{"formula": "PdNiGeSi", "sg": "Pmn21", "case": "(010) face, 11.5 Å film", "xc": "r²SCAN", "work function [eV]": 4.85}
{"formula": "TiNbSi4", "sg": "P21/m", "case": "(010) face, 7.1 Å film", "xc": "GGA-PBE", "work function [eV]": 4.50}
{"formula": "gamma-TiCu", "sg": "P4/nmm", "case": "(001) face, 5.9 Å film", "xc": "GGA-PBE", "work function [eV]": 4.12}
{"formula": "Sc4AlGaN6", "sg": "C2/m", "case": "(010) face, 4.6 Å film", "xc": "GGA-PBE", "work function [eV]": 3.15}
{"formula": "HfTe2 (hafnium ditelluride)", "case": "2D sheet", "xc": "GGA-PBE", "work function [eV]": 4.74}
{"formula": "Fe2P-type palladium silicide", "case": "(10-10) face, 22.4 Å film", "xc": "GGA-PBEsol", "work function [eV]": 4.80, "experiment": "Pd2Si (P-62m): work function 5.1 eV"}
{"formula": "HfVGe", "case": "(001)-oriented film, about 7 Å thick (on the ordered crystal's own axes), with As for the outermost Ge", "xc": "MS2", "work function [eV]": 2.86}
{"formula": "ZrMoIr2Si2", "sg": "Pmn21", "case": "(100) face, 7.6 Å film", "xc": "LDA", "work function [eV]": 4.81}
{"formula": "α-Zr", "sg": "P63/mmc", "case": "(0001) surface, 7.8 Å film", "xc": "r²SCAN", "work function [eV]": 4.26, "experiment": "Zr (P63/mmc): work function 4.21 eV (polycrystal, thermionic)"}
{"formula": "TiTaSi4", "sg": "Amm2", "case": "(010) face, 7.1 Å film", "xc": "r²SCAN+SOC", "work function [eV]": 4.73}
{"formula": "MgHf2N3I", "sg": "P4/mmm", "case": "(110) face, 11.2 Å film", "xc": "GGA-PBE", "work function [eV]": 4.79}
{"formula": "Pb (lead)", "case": "(001)-oriented film, about 7 Å thick", "xc": "r²SCAN", "work function [eV]": 3.79}
{"formula": "PtSeTe", "sg": "P3m1", "case": "(11-20) surface, 9.8 Å film", "xc": "GGA-PBE", "work function [eV]": 4.74}
{"formula": "Hf", "sg": "P6/mmm", "case": "(0001) surface, 16.2 Å film", "xc": "MS2", "work function [eV]": 3.31, "experiment": "Hf (P63/mmc): work function 3.53 eV (Richardson plot, bulk metal, thermionic emission)"}
{"formula": "Ru4Cu3Al3", "sg": "C2/m", "case": "(100) face, 21.8 Å film", "xc": "GGA-PBEsol", "work function [eV]": 4.08}
{"formula": "TiPdGe", "sg": "P-62m", "case": "(10-10) face, 18.9 Å film", "xc": "GGA-PBEsol", "work function [eV]": 4.41}
{"formula": "monoclinic dicopper tin trisulfide", "case": "(010) face, 11.4 Å film", "xc": "SCAN", "work function [eV]": 5.10}
{"formula": "NbSe2 (niobium diselenide)", "sg": "P63/mmc", "case": "2D sheet, 3 layers", "xc": "LDA", "work function [eV]": 5.87, "experiment": "NbSe2 (P63/mmc): work function 5.9 eV"}
{"formula": "HfWC", "sg": "P3m1", "case": "(11-20) face, 6.2 Å film", "xc": "GGA-PBEsol", "work function [eV]": 3.51}
{"formula": "TiAl2", "case": "(010)-oriented film, about 12 Å thick", "xc": "GGA-PBEsol", "work function [eV]": 4.33}
{"formula": "PbGe", "sg": "F-43m", "case": "(110) face, 11.4 Å film", "xc": "r²SCAN", "work function [eV]": 4.36}
{"formula": "millerite (NiS)", "sg": "R3m", "case": "(11-20) surface, 18.8 Å film", "xc": "r²SCAN", "work function [eV]": 5.32}
{"formula": "TaNbC2", "sg": "P-6m2", "case": "(11-20) surface, 6.0 Å film", "xc": "GGA-PBE", "work function [eV]": 3.83}
{"formula": "ordered FeS0.5Se0.5", "case": "2D sheet", "xc": "GGA-PBE", "remark": "doubtful", "work function [eV]": 4.82}